Computed values

DFT-r2SCAN predicts that Li₃H(NH₂)₂ (P1) has a heat of formation of -0.50 eV per atom.
DFT-r2SCAN gives CsPb₂BiO₆ (C2/m) a heat of formation of -1.13 eV per atom.
r²SCAN+U gives ScCrF₅ (C2/c) a heat of formation of -3.57 eV per atom.
DFT-r2SCAN predicts that LiMo3AsS5 (Cmc21) has a heat of formation of -0.92 eV per atom.
DFT-r2SCAN gives CaFe₂PN₄ (I4̄2m) a heat of formation of -0.64 eV per atom.
DFT-HSE06 predicts that copper monotelluride (P6̄m2) has a heat of formation of -0.07 eV per atom. In the lab, CuTe (Pmmn) shows a formation enthalpy of -23.6 kJ/mol (powder, 298 K, emf).
DFT-r2SCAN gives gallium oxyhydroxide (I4₁md) a heat of formation of -1.62 eV per atom. Experimentally, GaO(OH) (Pnma) has a formation enthalpy of -1.827 eV/atom (powder, from solubility measurements and heat-capacity entropy).
DFT-r2SCAN predicts that Ca₁₁N₈ (P1̄) has a heat of formation of -0.78 eV per atom.
DFT-r2SCAN predicts that LiMn₂AsN (P4/mmm) has a heat of formation of -0.61 eV per atom.
r²SCAN+rVV10 gives arsenic dioxide (Pnma) a heat of formation of -1.28 eV per atom. In the lab, AsO2 (phase not stated) shows a formation enthalpy of -1.371 eV/atom (298 K).
DFT-r2SCAN gives Y₄Os₃Ga₅ (Amm2) a heat of formation of -0.52 eV per atom.
DFT-r2SCAN gives BaAgTiRuO₆ (P4mm) a heat of formation of -2.05 eV per atom.